Calculated properties

We ran CHGNet 0.3.0 (machine-learned potential) on trigonal Pb5 Si3 (space group P3m1) (pressure: 2 GPa) and found that its mean atomic volume is 27 Å3/atom. When paraguanajuatite (Bi<sub>2</sub>Se<sub>3</sub>) ((0001) in-plane biaxial strain of +1.6%) is calculated with PBEsol+D3(BJ), the mean atomic volume is 27 Å3/atom. Experimentally, unstrained Bi2Se3 (R-3m) has a volume of 28.38 Å³/atom (diffraction). We ran Stillinger-Weber (force field) on Zn5S4Se (space group R3m) (-0.5% uniaxial strain along [1-100]) and found that its mean atomic volume is 20 Å3/atom. We ran PET-OMAD-S (machine-learned potential) on monoclinic ordered AlTe<sub>0.5</sub>Se<sub>0.25</sub>S<sub>0.25</sub> (space group Cm) and found that its mean atomic volume is 24 Å3/atom.